First-principles data

Calculations on rock-salt ZrN in Fm-3m with r2SCAN+rVV10 (remark: doubtful: it includes the strain energy of another functional's geometry) yield a formation energy from the elements of -2.07 eV per atom. In experiments on it, the formation enthalpy is -365.5 kJ/mol (298 K).

Calculations on SrCaNbTiO6 in Pmmm with PBE yield a formation energy from the elements of -3.09 eV per atom.

Calculations on B1 lanthanum antimonide with PBEsol yield a formation energy from the elements of -1.25 eV per atom. Experimentally, it has a formation enthalpy of -70.8 kcal/mol, or -1.54 eV/atom (NaCl type).

Calculations on In2Ga3As3Sb2 in Cm with PBE yield a formation energy from the elements of -0.22 eV per atom.

With PET-OMat-S+D3(BJ) (machine-learned potential), we obtain for a 2D slab of AsSbSe2Te in R3m (1 layer) a formation energy from the elements of -0.05 eV per atom.

With PBE+D3(BJ), we obtain for a sheet of Hf2ZrTi2S10 in C2 (1 layer) a formation energy from the elements of -1.47 eV per atom.

Calculations on Hf2Al3 in Fdd2 with r2SCAN+rVV10 (remark: doubtful: it includes the strain energy of another functional's geometry) yield a formation energy from the elements of -0.48 eV per atom.

Calculations on Al2B2As3Sb in Cm with SevenNet-l3i5 (machine-learned potential) yield a formation energy from the elements of -0.02 eV per atom.

Calculations on HfTi2N3 in P-3m1 with PBEsol yield a formation energy from the elements of -1.94 eV per atom.

With PET-OMAD-S (machine-learned potential), we obtain for Zn6Te3S2Se in P-4m2 a formation energy from the elements of -0.54 eV per atom.

Calculations on HfZrGe4Si2O16 in C2/m with SevenNet-l3i5 (machine-learned potential) yield a formation energy from the elements of -2.23 eV per atom.

With rev-vdW-DF2, we obtain for Hf4TeSe6S in P3m1 a formation energy from the elements of -1.37 eV per atom.

With LDA, we obtain for cadmoselite (cadmium selenide) a formation energy from the elements of -0.54 eV per atom. Measurements on CdSe (P63mc) find a formation enthalpy of -136 kJ/mol (α (hexagonal), 298 K).

With PBE+D3, we obtain for ordered Rb0.5K0.5Cl in P4/mmm (remark: doubtful: it includes the strain energy of another functional's geometry) a formation energy from the elements of -2.09 eV per atom.

With PBEsol, we obtain for Li4C2SO5 in C2 a formation energy from the elements of -1.70 eV per atom.

Calculations on SbGaSe2Te in R3m with PBE+D3(BJ) yield a formation energy from the elements of -0.29 eV per atom.

With SevenNet-l3i5 (machine-learned potential), we obtain for InGaAlBN4 in Pm a formation energy from the elements of -0.50 eV per atom.

With LDA, we obtain for YTaBr2Cl6 in P1 (remark: doubtful: it includes the strain energy of another functional's geometry) a formation energy from the elements of -1.86 eV per atom.

Calculations on Y4P2SeS2 in P-42m with PBE yield a formation energy from the elements of -1.33 eV per atom.

With PBEsol, we obtain for Cd2ZnTe3 in Cc a formation energy from the elements of -0.38 eV per atom.

With LDA, we obtain for a 2D slab of ScGaS3 in P3m1 (1 layer) (remark: doubtful: it includes the strain energy of another functional's geometry) a formation energy from the elements of -1.35 eV per atom.

With PET-OMat-S (machine-learned potential), we obtain for a 2D slab of MoSeTe in P6_3mc (1 layer) (remark: doubtful: it includes the strain energy of another functional's geometry) a formation energy from the elements of -0.46 eV per atom.

Calculations on ordered Hf0.75Zr0.25O2 in P-42m with r2SCAN yield a formation energy from the elements of -3.85 eV per atom.

With r2SCAN, we obtain for TaNb2C3 in R32 a formation energy from the elements of -0.27 eV per atom.

With SevenNet-0 (machine-learned potential), we obtain for ordered Ge0.5Si0.5O2 in Cmmm a formation energy from the elements of -2.13 eV per atom.

With PBEsol, we obtain for PtTe in R-3m a formation energy from the elements of -0.35 eV per atom.

With PBEsol, we obtain for Be2ZnF6 in C222 a formation energy from the elements of -2.89 eV per atom.

With vdW-DF-cx, we obtain for a sheet of Ti2Sn3S10 in C2/m (1 layer) (remark: doubtful: it includes the strain energy of another functional's geometry) a formation energy from the elements of -0.83 eV per atom.

With PET-OMAD-S (machine-learned potential), we obtain for InTe in C2/m a formation energy from the elements of -0.28 eV per atom. Experiment gives InTe (I4/mcm) a formation enthalpy of -17.2 kcal/mol (298 K).

Calculations on ordered Sn0.1Ge0.7Si0.2 in R3m with PBE yield a formation energy from the elements of 0.06 eV per atom.

Calculations on Au3Bi in Pmmn with PBE yield a formation energy from the elements of -0.01 eV per atom.

Calculations on cubic silver oxide in Pn-3m with LDA (remark: doubtful: it includes the strain energy of another functional's geometry) yield a formation energy from the elements of -0.05 eV per atom. Experimentally, Ag2O (Pn-3m) has a formation enthalpy of -31 kJ/mol (298 K, Kubaschewski thermochemical tables).